First-principles data

crystal	symmetry	system	functional	remark	result	expt.
orthorhombic Zr$_3$CuAu$_5$Al$_3$	Imm2	-	PET-OMat-S (machine-learned potential)	-	frequency of the lowest Γ-point optical mode (negative values denote imaginary frequencies) 24.03 cm^-1	-
Li4AgAu3Te4	C2/m	-	HSE06	-	theoretical energy band gap 1.59 eV	-
tetragonal Ag$_2$Au	I4/mmm	+3% (001) biaxial strain, out-of-plane dimension fixed	r2SCAN	-	theoretical energy band gap 0.00 eV	-
monoclinic Sn$_2$Ge$_2$Se$_3$Te	Pm	+1.5% [010] uniaxial strain	rVV10	-	cell volume per atom 28.6 Å^3/atom	-
InAl4P4Sb	R3m	-1.5% uniaxial strain along [11-20]	LDA	doubtful: the gap is so narrow that the bands may be crossed or inverted	theoretical smallest direct gap 0.656 eV	-
monoclinic NaLi$_3$Sr$_2$S$_4$	Cm	-	PET-OMat-S (machine-learned potential)	-	E$_{form}$ -1.60 eV/atom	-
cubic AuAt	F$\bar{4}$3m	-	HSE06	-	K$_0$ 35 GPa	-
HfTi2S5Se	P3m1	on the lattice of HfZr2S5Se	HSE06+D3(BJ)	-	theoretical energy band gap 0.86 eV	-
trigonal VZr$_2$Se$_6$	P$\bar{3}$1m	-	r2SCAN	-	total magnetic moment per atom 0.13 μB/atom	-
Lu2O2Se	P-3m1	-	PBEsol	-	cell volume per atom 15.9 Å^3/atom	-
tetragonal AgCuBi	I4mm	-	PBEsol	-	N(E) within ~0.2 eV of E$_F$ 0.286 states/eV per atom; mean Fermi velocity ⟨v$_F$⟩ 10.78 10⁵ m/s	-
Mg3BN3	P4/mmm	-	HSE06	-	theoretical smallest direct gap 1.450 eV	-
cubic PdGe	P2$_1$3	under an applied pressure of 15 GPa	r2SCAN	-	cell volume per atom 14.4 Å^3/atom	PdGe (Pnma) at ambient pressure: volume = 15.75 Å³/atom (diffraction)
triclinic ZnIn$_3$PTe$_3$Se	P1	-	HSE06	-	volumetric mass density 5.367 g/cc; mean distance to the closest neighbouring atom 2.572 angstrom; unit-cell edge length a 6.088 angstrom; b lattice parameter 7.384 angstrom; c 7.417 angstrom; average nearest-neighbor distance around Te (CN = 3) 2.785 angstrom	-
hexagonal ScSeCl	P6$_3$mc	-	HSE06+D3(BJ)	-	cell volume per atom 23.6 Å^3/atom	-
tetragonal MoVC	I$\bar{4}$2d	-	r2SCAN	-	E$_{form}$ -0.28 eV/atom	-